{"compound": "HfNbN2", "space_group": "P-6m2", "method": "PET-MAD-S 1.6 (machine-learned potential)", "c44 [GPa]": 166.7, "isotropic Poisson ratio (VRH)": 0.196}
{"compound": "PdGe", "space_group": "P213, cubic", "lab value": "PdGe (Pnma): volume = 15.75 Å³/atom (diffraction)", "method": "PBE", "volume per atom [Å³ per atom]": 16.2}
{"compound": "LaIrP", "space_group": "I41md", "system": "(110) surface, 8.7 Å film", "method": "r2SCAN+D3(BJ)-ATM", "remark": "doubtful: it includes the strain energy of another functional's geometry", "specific surface energy [J m-2]": 1.32}
{"compound": "CrSn2", "system": "(0001)-oriented slab, about 7 Å thick, with tungsten in place of the outermost chromium", "method": "PBE", "total magnetic moment per atom [μ_B/atom]": 0.51}
{"compound": "ordered Ge0.25Si0.75", "space_group": "P-4m2, tetragonal", "system": "neutral germanium-on-silicon antisite (next to 4 Si), calculated in a cell of 32 atoms", "method": "PBE0@PBE", "computed largest energy gap near the Fermi level [eV]": 1.520, "computed gap between the highest occupied and lowest unoccupied levels [eV]": 1.520}
{"compound": "Na3As-type Na3Sb", "lab value": "formation enthalpy = -219.5 kJ/mol (298 K)", "method": "WC", "remark": "doubtful: it includes the strain energy of another functional's geometry", "ΔH_f [eV atom⁻¹]": -0.44}
{"compound": "ordered MgSe0.75Te0.25", "space_group": "Cm, monoclinic", "system": "biaxially strained by -1.5% in the (001) plane ({10-11} in parent hexagonal indices)", "method": "PBEsol", "unit cell dimension a [Å]": 15.50, "length of lattice vector b [Å]": 4.244, "lattice constant c [Å]": 7.510}
{"compound": "HfIrSi2", "space_group": "Pmn21", "system": "As substituting for Si (next to 3 Hf, 4 Ir and 3 Si), 1 in 16", "method": "PBE", "DOS near E_F (about ±0.4 eV) [states/eV per atom]": 0.405}
{"compound": "In3TeSeS", "space_group": "Cm, monoclinic", "method": "PET-MAD-S 1.6+D3(BJ) (machine-learned potential)", "remark": "without LO-TO splitting", "highest Γ-point phonon frequency [cm⁻¹]": 297}
{"compound": "Ni2B", "space_group": "I4/mcm", "system": "(101) surface, 4.8 Å film", "lab value": "bulk Ni2B (I4/mcm): band gap = 0 eV (metallic, no gap)", "method": "PBEsol", "computed E_gap [eV]": 0.00}
{"compound": "CdCl2-type CoCl2", "space_group": "R-3m", "system": "sheet, 3 layers", "method": "LDA", "maximum atom-resolved spin moment [μ_B]": 2.451}
{"compound": "BiSb3Se3Te3", "space_group": "Cm, monoclinic", "system": "arsenic-for-selenium substitution (site 2 of 3), 1 of 9 replaced", "method": "PBE+D3", "remark": "doubtful", "total spin magnetic moment of the cell [μ_B]": 0.000, "maximum atom-resolved spin moment [μ_B]": 0.000}